Q: What does SCAN give for NbW2MoSi8 (P2/m) (remark: doubtful: it includes the strain energy of another functional's geometry)?
A: The formation energy is -0.35 eV per atom.

Task: estimate the PBE+U result for BaGdBr5 (C2/c).
Answer: volume 31.6 Å³ per atom

Task: estimate the DFT (PBEsol) result for 3C-SiC (F-43m) (+3% biaxial strain in the (001) plane).
Answer: volume 10.7 Å³ per atom
In the lab, unstrained SiC (F-43m) shows a volume of 10.35 Å³/atom (diffraction).

Q: What does DFT (PBE) give for CrTaNbC3 (Amm2) (ferromagnetic (100) planes stacked antiferromagnetically) (remark: doubtful: it includes the strain energy of another functional's geometry)?
A: The energy relative to the ferromagnetic start is -33.94 meV per Cr atom.